First-principles data

CHGNet 0.3.0 (machine-learned potential) run on Rh in Fm-3m finished: volume = 14.2 Å³/atom; vs measured: volume = 13.75 Å³/atom (diffraction)
PBE+D3(BJ) run on HfZrSn2S8 in P3m1, trigonal, under biaxial strain of -0.8% in the (0001) plane finished: volume = 22.1 Å³/atom
PET-OMat-S (machine-learned potential) run on InSc5N6 in R32, rhombohedral finished: volume = 13.9 Å³/atom
MACE-MPA-0 (machine-learned potential) run on NaHF2 (sodium acid fluoride) in R-3m, rhombohedral, uniaxial strain ∥ [0001]: -2.4% finished: volume = 12.6 Å³/atom; vs measured: unstrained NaHF2 (R-3m): volume = 11.98 Å³/atom (diffraction)